MgInVCl6 [P312], (11-20) surface, 6.3 Å film by DFT (r2SCAN) -> valence band maximum below the vacuum level 6.4 eV
TiIn [Pmma], (001) surface, 10.2 Å film by DFT (LDA) -> work function φ 4.7 eV
NiCo3Mn4 [P4/mmm] by MACE-MPA-0 (machine-learned potential) (remark: without LO-TO splitting) -> highest optical phonon frequency at Γ 259 cm⁻¹
cubic magnesium dioxide, aluminum at the magnesium position, 1-in-16 replacement by HLE17 -> net μ_spin per cell 0.975 Bohr magnetons, maximum atom-resolved spin moment 0.074 Bohr magnetons
Au5Hf(100) slab [C2/m], 17.6 Å thick film by HSE12s (remark: doubtful: it includes the strain energy of another functional's geometry) -> surface energy per unit area 1.1 J m-2
Mo6NbTa5(001) slab [Immm], 6.8 Å thick film by PET-OMat-S (machine-learned potential) -> surface energy per unit area 2.6 J m-2
Sr3Cu2O5 [Immm] by hybrid DFT (HSE06) (remark: doubtful: it includes the strain energy of another functional's geometry) -> ΔH_f -1.9 eV per atom
V3CoNi2 [P4/mmm] by DFT (PBEsol) -> density of states N(E) averaged over approximately E_F ± 0.2 eV 0.979 states/eV per atom
W4Ti3(010) slab [Fmm2], 11.3 Å thick film by AM05 -> density of states N(E) averaged over approximately E_F ± 0.2 eV 1.251 states/eV per atom
Al5As3Sb2 [R3m], neutral vacancy on the arsenic sublattice (site 2 of 3), 40 atoms per supercell, pure elements as reference by PET-OMat-S (machine-learned potential) -> E_f 3.5 eV
Nb2Ta3Se4 [Cm] by SCAN+rVV10 (remark: doubtful: it includes the strain energy of another functional's geometry) -> ΔH_f -0.6 eV per atom
MoHfO4 [I4_1/amd] by hybrid DFT (HSE06) -> maximum atom-resolved spin moment 1.456 Bohr magnetons
NaGeP [P6_3mc], neutral hydrogen interstitial, 24 atoms per supercell, pure elements as reference by DFT (PBEsol) -> E_f 0.7 eV
MgBa5(100) slab [C2/m], 6.8 Å thick film by hybrid DFT (HSE06) -> density of states N(E) averaged over approximately E_F ± 0.2 eV 1.656 states/eV per atom
Ag2Cu3Al8 [Cmmm] by hybrid DFT (HSE06) (remark: doubtful: it includes the strain energy of another functional's geometry) -> ΔH_f -0.1 eV per atom
Ba3Pd2Ge4, (110) film, about 8 Å thick (on the ordered crystal's own axes), with Zn for the outermost Pd by DFT (PBEsol) -> mean nearest-neighbour distance 2.706 Å, out-of-plane distance between the outermost atoms 6.593 Å, shortest interatomic distance between a substituted site and the remainder of the film 2.410 Å
Ni2LiCo6Zr6 [Immm] by DFT (r2SCAN) -> ΔH_f -0.2 eV per atom
AlGa2Zr6, slab model of the (10-10) surface, film thickness ~13 Å, plane indexed on the ordered lattice, Zn replacing the outermost Ga atoms by N12 -> work function φ 3.3 eV
AlGaP2 [P2_1/m], neutral gallium antisite on the aluminum site, 32 atoms per supercell, pure elements as reference by DFT (r2SCAN) -> E_f 0.1 eV
wurtzite-derived beryllium silicon nitride by r2SCAN0 -> calculated largest spacing between adjacent energy levels near the Fermi level 7.668 eV, calculated energy gap between occupied and unoccupied states 7.668 eV
Al2La3Mg [P-3m1] by PET-OMat-S (machine-learned potential) -> Voigt–Reuss–Hill shear modulus 25.63 GPa, E_VRH 63.79 GPa, elastic stiffness constant C11 87.19 GPa, elastic stiffness constant C12 24.84 GPa, elastic stiffness constant C13 13.50 GPa, elastic stiffness constant C33 96.54 GPa
Zn4CdMgS2Se4 [P1] by WC -> ΔE_mix vs. Cm MgZn2SSe2 and Cm CdZn2SSe2 -0.346 meV atom⁻¹
CdZnSe2 [I-42d], neutral Zn-on-Cd antisite, 32-atom cell by r2SCAN+D4 -> calculated largest spacing between adjacent energy levels near the Fermi level 1.400 eV, calculated energy gap between occupied and unoccupied states 1.400 eV; vs experiment: undoped CdZnSe2 (alloy, F-43m): band gap 2.1 eV (experimental value quoted from Adachi's 2009 compilation)
SnPd4Mg5(110) slab [P4/mmm], 6.6 Å thick film by DFT (PBEsol) -> density of states N(E) averaged over approximately E_F ± 0.2 eV 0.458 states/eV per atom